First-principles data

CuCd [Pm-3m], +1.5% biaxial strain in the (001) plane, other dimensions held; LAK; density of states within about 0.2 eV of the Fermi level: 0.266 states/eV per atom; mean Fermi velocity: 14.32 10⁵ m/s; energy relative to the unstrained cell: 3.823 meV/atom; mean in-plane stress, positive in tension: 2.539 GPa
IrCo5 [C2/m], +1% uniaxial strain along [100]; SevenNet-0 (machine-learned potential); volume: 11.5 Å³/atom
tetragonal BaO2 [I4/mmm], +2% uniaxial strain along [100]; WC; hole mass (harmonic mean over directions): 2.873 m_e; energy relative to the unstrained cell: 1.911 meV/atom; uniaxial stress, positive in tension: 2.014 GPa
TeMoO6 [I4/m, tetragonal]; DFT (PBE); calculated band gap: 0.63 eV
Mg2Cd4Se3Te3 [P3m1, trigonal]; hybrid DFT (HSE06); calculated band gap: 1.45 eV
YGa5Al2O12 [R3, rhombohedral]; GFN1-xTB (tight binding); bulk modulus: 127 GPa
ordered Cd0.25Zn0.75O [Cm, monoclinic]; HSE06@PBE; calculated smallest direct gap: 1.875 eV; vs lab value: Cd0.25Zn0.75O (alloy, P63mc): band gap 2.46 eV (film, near-band-edge luminescence)
CdZn2Se3 [P3m1, trigonal]; DFT (PBEsol); volume: 24.2 Å³/atom
Ba2FeVO6 [Pmm2, orthorhombic]; DFT (r2SCAN); net magnetic moment: 0.46 μB/atom
ZrWSi2 [Pmmm, orthorhombic]; DFT (PBEsol); density: 8.736 g/cm³; mean distance to the nearest neighbour: 2.625 Å; lattice constant a: 3.474 Å; lattice constant b: 3.936 Å; lattice constant c: 4.605 Å; mean distance from the W site to its 12 nearest neighbours: 2.846 Å
PbRu2SnO6 [R3]; DFT (LDA); formation energy: -1.34 eV/atom
SnSiO4 [Pc]; HSE06@PBE; calculated band gap: 5.01 eV
SnSi2O6 [C222, orthorhombic]; DFT (PBEsol); calculated band gap: 3.30 eV
zincblende Si0.5Ge0.5; Tersoff (force field); shear modulus (Hill average): 56.96 GPa; Young's modulus (Hill average): 140.1 GPa; energy relative to the P3m1 structure: -0.28 meV/atom
SmZnSi [P4/nmm]; MACE-MPA-0 (machine-learned potential); bulk modulus: 75 GPa
GaSbSe3, sheet; optB86b-vdW; hole mass (harmonic mean over directions): 0.418 m_e
fcc copper; WC; elastic constant C44: 88.13 GPa; Poisson's ratio (Hill average): 0.345; longitudinal speed of sound in a polycrystal: 5.098 km/s; transverse speed of sound in a polycrystal: 2.482 km/s; elastic Debye temperature: 367.8 K; vs lab value: C44 75.7 GPa (single crystal, 298 K), Poisson's ratio 0.34 (fcc, 298 K), longitudinal speed of sound 4760 m/s (fcc), transverse speed of sound 2.26 km/s (polycrystal, 293 K), Debye temperature 343 K (compiled low-temperature limit)
C15 ScAl2 [Fd-3m, cubic]; DFT (PBE); density of states within about 0.2 eV of the Fermi level: 0.608 states/eV per atom
ordered In0.25Ga0.625Al0.125N [Cm, monoclinic]; DFT (PBE); volume: 12.8 Å³/atom
Nb2WVO8 [Cmm2, orthorhombic]; DFT (PBEsol); net magnetic moment: 0.19 μB/atom
Ge13C3 [Cm]; DFT (PBE); density of states within about 0.4 eV of the Fermi level: 0.134 states/eV per atom
TiTaSi2 [Pmmm, orthorhombic]; SCAN; calculated band gap: 0.00 eV
chromium(III) nitride (CrN) [P-6m2, hexagonal], sheared by +1.12% between the [1-100] and [11-20] axes; DFT (PBE); density of states within about 0.2 eV of the Fermi level: 0.712 states/eV per atom; mean Fermi velocity: 3.285 10⁵ m/s; energy relative to the unstrained cell: 0.808 meV/atom; shear stress: 2.828 GPa
ZrSiC2 [P3m1, trigonal], P3m1 ordered phase, 12% dissimilar pairs; DFT (PBE); calculated band gap: 0.61 eV